How well do first-principles methods describe Fe7(AsO4)6 (P-1)?

Volume. Calculations give 12.27 Å³/atom with r2SCAN+U. In the lab it is 12.10 Å³/atom (293 K, diffraction).